Simulation summary

We ran r²SCAN on Fr$_{3}$KBr$_{3}$Cl (space group Amm2, #38) and found that its volume is 46.7 Å³/atom.
We ran WC on Fe6SiSnGe (space group P-6) and found that its volume is 12.7 Å³/atom.
We ran r²SCAN on SmVO4 (space group I41/a) and found that its volume is 12.4 Å³/atom. Experiment gives SmVO4 (I41/amd) a volume of 13.89 Å³/atom (diffraction).
We ran r²SCAN on SrMgAg2Ga2 (space group P-3m1) and found that its volume is 21.9 Å³/atom.
We ran GGA-PBEsol on PdPtCu$_{2}$ (space group P4/mmm, #123) and found that its volume is 13.1 Å³/atom.
We ran GGA-PBEsol on ZnCdHg$_{3}$S$_{2}$Te$_{3}$ (space group Pm, #6) and found that its volume is 29.3 Å³/atom.
We ran GGA-PBEsol on LaLu$_{2}$NbO$_{7}$ (space group Cmcm, #63) and found that its volume is 13.0 Å³/atom.
When In2Si2O7 (space group C2/m) is calculated with MACE-MPA-0 (machine-learned potential), the volume is 12.4 Å³/atom. In experiments on it, the volume is 11.89 Å³/atom (300 K, diffraction).
When Cd$_{2}$Zn$_{8}$Se$_{7}$STe$_{2}$ (space group C2, #5) is calculated with Stillinger-Weber (force field), the volume is 24.5 Å³/atom.
We ran GGA-PBEsol on Cu$_{2}$SiO$_{3}$ (space group Cmc2$_{1}$, #36) (remark: doubtful: it relaxed to a cell whose proportions differ from the given one's by over 8%) and found that its volume is 11.8 Å³/atom.
When Y4PoTe3 (space group Pm-3m) is calculated with rev-vdW-DF2, the volume is 29.8 Å³/atom.
We ran GGA-PBEsol on LaPdGeP (space group P4/nmm) and found that its volume is 20.7 Å³/atom.
We ran MACE-MPA-0 (machine-learned potential) on Np$_{2}$NSb (space group R-3m, #166) and found that its volume is 20.2 Å³/atom.
We ran optPBE-vdW on Y3Pd2Mg (space group P4/mmm) and found that its volume is 23.6 Å³/atom.
When Ta4TiTl3 (space group Cmmm) is calculated with PET-OMat-S (machine-learned potential), the volume is 19.6 Å³/atom.
We ran GGA-PBEsol on Zr$_{3}$TaSi$_{2}$ (space group Fmm2, #42) and found that its volume is 17.9 Å³/atom.